Zr6NbRh5 (C2/m), Mn_Zr (next to 2 Nb and 6 Rh), site fraction 1/12 by SevenNet-l3i5 (machine-learned potential) -> substitution energy 0.79 eV
L12 TiRh3, (111) surface, slab thickness = 13.2 Å by MS-PBEl -> density of states within about 0.2 eV of the Fermi energy 0.919 states/eV per atom
MnSnSb2O8 (Cmmm), neutral V_Sb, 24-site supercell, all Δμ = 0 relative to the elemental phases by DFT (r2SCAN) (remark: not the ground state; doubtful) -> formation enthalpy 6.55 eV
Ba2SiO2S2 (P21/m), (010) surface, slab thickness = 6.1 Å by DFT (r2SCAN) -> E_vac − E_CBM 1.39 eV
CuAl5 (P-6m2), neutral V_Al (site 2 of 3), 24-atom supercell, Cu-rich conditions by DFT (r2SCAN) -> formation enthalpy 0.50 eV
La3Y2GaSe4 (Cm) by DFT (r2SCAN) (remark: doubtful: it includes the strain energy of another functional's geometry) -> alloy formation enthalpy from the I4/m parent compounds La5GaSe4 and Y5GaSe4 18.82 meV/atom
CrCoPt2 (I4/mmm) by DFT (r2SCAN) (remark: not the ground state) -> a 3.850 angstrom, unit cell dimension c 7.458 angstrom, density 15.06 g cm⁻³, mean nearest-neighbour (NN) spacing 2.680 angstrom, shortest interatomic distance d_min 2.680 angstrom
Zr4RuRh (P4/mmm), (110) surface, 9.3 Å film by DFT (PBEsol) -> surface formation energy 1.88 J/m²
CsAc2F7 (Cmmm), (100) surface, slab thickness = 15.5 Å by r2SCAN+SOC (remark: doubtful: it includes the strain energy of another functional's geometry) -> surface formation energy 0.39 J/m²
Nb4AlC2As (P-6m2), neutral As-on-Nb antisite (site 2 of 2), 32-atom cell by SG4 -> density of states within about 0.4 eV of the Fermi energy 0.398 states/eV per atom
wolframite-type InVO4 (P2/c), (001) surface, 7.4 Å film by DFT (r2SCAN) -> valence band maximum below the vacuum level 6.71 eV
Cu2ZnO4 (R3m), Au_Zn (6-fold site), site fraction 1/4 by hybrid DFT (HSE06) (remark: doubtful: this method may have relaxed the cell to another structure than the given one) -> substitution energy 3.98 eV
NbV2Sn2S10 (P-3m1) by rVV10 -> density of states within about 0.4 eV of the Fermi energy 0.472 states/eV per atom, spin polarization ratio near the Fermi energy 60.78 %, max. atomic spin moment ms 1.136 μB
MnCoSi2 (P4/mmm), neutral Co_Mn, 32-site supercell, all Δμ = 0 relative to the elemental phases by rSCAN (remark: doubtful: it includes the strain energy of another functional's geometry) -> formation enthalpy 0.19 eV
CdIn2SnAs3P (Cm) by DFT (PBEsol) -> cell volume per atom 27.4 A^3/atom
HCoOCl (P63mc), (11-20) surface, slab thickness = 4.9 Å by HISS -> theoretical E_gap 5.06 eV
Pb2SSe (I41/amd) by EV93 -> theoretical E_gap 0.83 eV [lab value: PbS0.5Se0.5 (alloy, Fm-3m): band gap 0.33 eV (300 K)]
CdGePAs (Cc), (010) surface, slab thickness = 4.1 Å by DFT (r2SCAN) -> E_vac − E_CBM 4.38 eV
Y2NiAl4Si2 (I4/mmm), (001) surface, 9.5 Å film by DFT-LDA -> work function φ 3.03 eV
Ca2Al2O5 (Ima2), W substituting for Al (4-fold site), 1 in 8 by DD-PBE0 -> theoretical largest energy gap near the Fermi level 3.327 eV, theoretical HOMO-LUMO gap 3.327 eV, net spin magnetisation per cell 1 μB, max. atomic spin moment ms 0.436 μB
Ru4Ir (R-3m), (10-11) surface, slab thickness = 9.2 Å by DFT (r2SCAN) -> density of states within about 0.2 eV of the Fermi energy 1.234 states/eV per atom
Sn2PtS4Se2, neutral V_S (site 2 of 4) in a sheet, supercell of 27 atoms by hybrid DFT (HSE06) -> thickness excluding van der Waals radii 3.384 angstrom, average outward breathing displacement of the defect's nearest neighbours 0.112 angstrom, largest host-atom relaxation distance 0.544 angstrom
PdGaF6 (P-1), (010) surface, slab thickness = 7.5 Å by r2SCAN+SOC (remark: doubtful: it includes the strain energy of another functional's geometry) -> surface formation energy 0.54 J/m²
Li2SrSe2 (P-3m1), (11-20) surface, 6.4 Å film by hybrid DFT (HSE06) -> valence band maximum below the vacuum level 5.24 eV